First-principles data

| Crystal | Space group | Case | Method | Remark | Result | lab value |
|---|---|---|---|---|---|---|
| Zr4NiPt3Ge4 | Pm | uniaxial strain ∥ [010]: +1.5% | PET-OMAD-S (machine-learned potential) | - | volume 16.5 Å³ per atom | - |
| YbFe2Ge2 | I4/mmm | ferromagnetic order | HSE06 | - | computed band gap 0.00 eV | YbFe2Ge2 (I4/mmm): band gap 0 eV (a metal, no gap) |
| RbNa2VO4 | I-42m | - | PET-MAD-S 1.6 (machine-learned potential) | - | bulk modulus 47 GPa | - |
| Mo2Re2S7Se | P3m1 | P = 1.5 GPa | LDA | - | computed band gap 0.00 eV | - |
| Zn2GeVAs4 | I-42m | - | r2SCAN | not the ground state | net moment 0.13 μB per atom | - |
| Al8As3Sb5 | R3m | R3m order with 12% unlike pairs | HSE06 | - | volume 26.9 Å³ per atom | - |
| C16H10ZnN4O2 | P-1 | P = 4 GPa | PBE0 | - | computed smallest direct gap 3.957 eV | - |
| Ga6Al2P5Sb3 | R3m | +1.6% biaxial strain parallel to (11-20), zero out-of-plane strain | PBEsol | - | energy relative to the unstrained cell 5.598 meV/atom; mean in-plane stress, positive in tension 2.423 GPa | - |
| BiS2 | C2/m | uniaxial strain ∥ [001]: -1.6% | rev-vdW-DF2 | - | hole mass (harmonic mean over directions) 0.324 m_e; energy relative to the unstrained cell 0.991 meV/atom; uniaxial stress, positive in tension -0.766 GPa | - |
| Na2MnS2 | Ibam | - | HSE06 | not the ground state | energy of formation -1.19 eV per atom | - |
| W2CoPt2Ni | P4mm | - | LDA | - | density of states within about 0.2 eV of the Fermi level 1.096 states/eV per atom; spin polarisation near the Fermi level -47.07 %; largest spin moment on one atom 1.825 μB | - |
| Mn4GaIn | Cmmm | - | PBEsol | - | density of states within about 0.2 eV of the Fermi level 1.035 states/eV per atom | - |
| MgCd2Te3 | C2 | - | r2SCAN | - | computed band gap 1.18 eV | - |
| Pt2Ge3 | P-3m1 | - | SevenNet-0 (machine-learned potential) | - | lowest optical phonon at the zone centre (negative if imaginary) 36.38 cm⁻¹ | - |
| Pd2AuCuSn4 | P-3m1 | - | HSE06 | - | lowest optical phonon at the zone centre (negative if imaginary) 58.85 cm⁻¹ | - |
| ordered Cd0.5Hg0.5Se | Imma | - | PBEsol | - | energy of formation -0.29 eV per atom | - |
| Pb2HgZnS4 | R3m | - | HSE06 | - | energy of formation -0.42 eV per atom | - |
| IrIn2BiO8 | Cmmm | +1.6% biaxial strain parallel to (001), zero out-of-plane strain | r2SCAN | - | mean distance to the nearest neighbour 2.033 Å; shortest distance from In to its first shell of neighbours 2.134 Å; longest distance from In to its first shell of neighbours 2.232 Å | - |
| MnNi6Ga | P4/mmm | uniaxial strain ∥ [001]: -0.8% | SevenNet-0 (machine-learned potential) | - | volume 11.2 Å³ per atom | - |
| AuZn2 | Immm | cell parameters taken from AuAg2 | PBEsol+D3+SOC | - | density of states within about 0.2 eV of the Fermi level 0.270 states/eV per atom | - |
| MgZnSeTe | R3m | - | PBEsol | - | hole mass (harmonic mean over directions) 0.286 m_e; shear modulus (Hill average) 17.35 GPa; Young's modulus (Hill average) 46.26 GPa; elastic constant C11 70.69 GPa; elastic constant C12 31.37 GPa | - |
| ordered GeSe0.25Te0.75 | Pm | - | B1WC | doubtful: the step to a band edge, which was taken from another method's bands, may not hold here | computed smallest direct gap 0.922 eV | - |
| CoCd2 | Fddd | - | r2SCAN | - | density of states within about 0.4 eV of the Fermi level 0.470 states/eV per atom; spin polarisation near the Fermi level -33.73 %; largest spin moment on one atom 1.676 μB | - |
| Mn6SiC2F6 | P-31m | - | rev-vdW-DF2 | - | density of states within about 0.4 eV of the Fermi level 0.267 states/eV per atom; spin polarisation near the Fermi level -36.24 %; largest spin moment on one atom 2.986 μB | - |